DFT results

Li6NBr3 [C2/m]
functional: DFT (LDA)
energy relative to the I4/m structure: 2.38 meV/atom

WMoO6, sheet, +1.5% uniaxial strain along a shortest lattice vector
functional: DFT (PBE)
remark: doubtful
ionization energy: 8.09 eV

yttrium scandium aluminum nitride Y6ScAlN8 [C2/m, #12], +1% (001) biaxial strain
functional: DFT (PBEsol)
energy relative to the unstrained cell: 2.983 meV/atom
mean in-plane stress, positive in tension: 3.687 GPa

La-Au-Al compound LaAuAl3 [I4mm, #107]
functional: revPBE
volume: 21.5 Å³ per atom

Pd-Au-Ag-In compound Pd4Au3Ag2In3 [P-3m1, #164], at p = 9 GPa
functional: SCAN
density of states within about 0.4 eV of the Fermi level: 0.309 states/eV per atom

tin cobalt zirconium germanide SnCoZr2Ge3 [Cmcm, #63]
functional: DFT (PBE)
lattice constant a: 3.952 Å
lattice constant b: 33.01 Å
lattice constant c: 3.923 Å

HfGeO4 [I4_1/a, #88], uniaxial [110] strain of +2.25%
functional: HSE06@PBE
computed smallest direct gap: 5.777 eV

cobalt nickel cadmium nitride Co3Ni3Cd2N2 [Pmmm, #47], uniaxial [100] strain of +1.5%
functional: DFT (r2SCAN)
magnetic moment: 0.48 μB per atom

W2C [P-31m], -2.25% biaxial strain in the (0001) plane, other dimensions held
functional: DFT (r2SCAN)
density of states within about 0.2 eV of the Fermi level: 0.530 states/eV per atom
energy relative to the unstrained cell: 33.00 meV/atom
mean in-plane stress, positive in tension: -19.57 GPa

titanium niobium tungsten nitride TiNbWN3 [P3m1, #156]
functional: SevenNet-0 (machine-learned potential)
volume: 10.4 Å³ per atom

hafnium titanium nitride Hf3TiN4 [Pm-3m, #221]
functional: PET-OMat-S (machine-learned potential)
bulk modulus: 261 GPa

α-AgF2 [Pbca], -3% uniaxial strain along [100]
functional: LDA (VWN)
computed band gap: 0.00 eV
experiment: unstrained AgF2 (alpha-AgF2, Pbca): band gap = 2.2 eV (ceramic, spectroscopic ellipsometry)

tantalum niobium phosphide TaNb4P5 [C2/m, #12]
functional: DFT (PBEsol)
formation energy: -0.67 eV per atom

antifluorite Rb2O
functional: CHGNet 0.3.0 (machine-learned potential)
bulk modulus: 53 GPa

SiSn [I-4m2, #119]
functional: RPBE
density of states within about 0.2 eV of the Fermi level: 0.398 states/eV per atom
mean Fermi velocity: 12.47 10⁵ m/s

Ti2ZrMoSi4 [Pmm2]
functional: DFT (PBEsol)
formation energy: -0.48 eV per atom